| crystal | symmetry | case | functional | remark | result | experiment |
|---|---|---|---|---|---|---|
| Ta2AsP | Imm2 | - | DFT-PBEsol | - | min. optical phonon freq. at Γ (imag. as negative) 131.0 cm^-1 | - |
| anatase TiO2 | - | -3% equibiaxial strain in (110), other strain components zero | r2SCAN+rVV10 | doubtful | harmonic average of the effective mass of holes over crystal directions 1.377 m_e | unstrained TiO2 (anatase, I41/amd): hole mass 0.8 m_e (298 K) |
| Ba2LuAg3O6 | P4/mmm | - | SevenNet-l3i5 (machine-learned potential) | without LO-TO splitting | highest phonon wavenumber at q = 0 (without LO–TO splitting) 675 cm^-1 | - |
| hexagonal CaCdGeP2 | P6_3mc | -1% strain applied along the [11-20] axis | DFT-PBE | - | cell volume per atom 24.0 Å³ per atom | - |
| rhombohedral CdCl2 | R-3m | (0001) plane strained biaxially by +3% | HSE06@PBE | - | calculated VBM–CBM gap 4.47 eV | unstrained CdCl2 (R-3m): band gap 6.4 eV (single crystal, near-normal-incidence reflectance) |
| GeSi2N4 | P21/m | +1% biaxial strain in the (001) plane | HSE06@PBE | - | calculated VBM–CBM gap 4.84 eV | - |
| W2Se3Te | - | freestanding sheet, both in-plane lattice constants changed by +1.6% | RPBE | doubtful | conduction band minimum below the vacuum level 3.44 eV | - |
| Mg2WGeO6 | R3 | - | DFT-PBE | doubtful | harmonic average of the effective mass of holes over crystal directions 1.641 m_e | - |